With BEEF-vdW, we obtain for Sn2GeSi [I-42d, No. 122] a volume of 29.4 Å³/atom.
With r2SCAN, we obtain for Nb2VMn3 [P63/mmc] (spins parallel) (remark: doubtful) a net magnetic moment of 0.70 μB/atom.
Calculations on NpRh2Ge2 [I4/mmm, No. 139] (+1.5% biaxial strain parallel to (110)) with HSE06 yield a density of states within about 0.2 eV of the Fermi level of 0.334 states/eV per atom, a spin polarisation near the Fermi level of 6.11 % and a largest spin moment on one atom of 3.817 μB.
With PBEsol, we obtain for MgCu2-type ZrFe2 (-1% biaxial strain parallel to (001)) a volume of 13.7 Å³/atom. In the lab, unstrained ZrFe2 (Fd-3m) shows a volume of 14.83 Å³/atom (diffraction).
Calculations on C4H20Cl6Ir2O6 [P-1, No. 2] with rVV10 yield a volume of 11.1 Å³/atom.
With HSE12s, we obtain for V2Bi5O12 [C2/m, No. 12] (magnetic moments reversed on every other (110) plane) a largest spin moment on one atom of 1.016 μB.
With r2SCAN, we obtain for CaCd5Se6 [C2/m] a density of 6.312 g/cm³, a mean distance to the nearest neighbour of 2.812 Å, a lattice constant a of 7.020 Å, a lattice constant b of 12.17 Å, a lattice constant c of 7.022 Å and a β of the conventional cell of 109.3 °.
Calculations on InAlS2 [R-3m] with optB88-vdW yield an elastic constant C33 of 111.1 GPa, an elastic constant C44 of 17.90 GPa, a Poisson's ratio (Hill average) of 0.299, a longitudinal speed of sound in a polycrystal of 4.809 km/s, a transverse speed of sound in a polycrystal of 2.577 km/s and an elastic Debye temperature of 308.9 K.